- Ga3Fe (space group P4_2/mnm), single point on the r2SCAN geometry: DD-r2SCANH with spin-orbit coupling calculated direct gap Eg^dir 1.18 eV
- MnYO3 (space group P6_3cm), at the r2SCAN+U geometry: HLE17 calculated direct gap Eg^dir 0.92 eV; vs experiment: optical gap 1.28 eV (hexagonal, single crystal, 298 K, absorption edge)
- double perovskite TiMgLa2O6: vdW-DF3-opt2 calculated direct gap Eg^dir 3.22 eV
- stephanite (Ag5SbS4), single point on the r2SCAN geometry: mBJ calculated direct gap Eg^dir 1.45 eV; vs experiment: band gap 1.62 eV (stephanite, powder, diffuse reflectance spectroscopy)
- CsBiGeS4 (space group P21/c): r2SCAN calculated direct gap Eg^dir 2.40 eV
- hexagonal Na3Sb (space group P63/mmc), on the r2SCAN+rVV10 structure: G0W0 from r2SCAN calculated direct gap Eg^dir 1.56 eV; vs experiment: band gap 1.1 eV (α)
- K3B6O10Br (space group R3m): HSEsol calculated direct gap Eg^dir 6.61 eV
- InBa3S4Cl (space group I4/mcm): revTPSS calculated direct gap Eg^dir 3.04 eV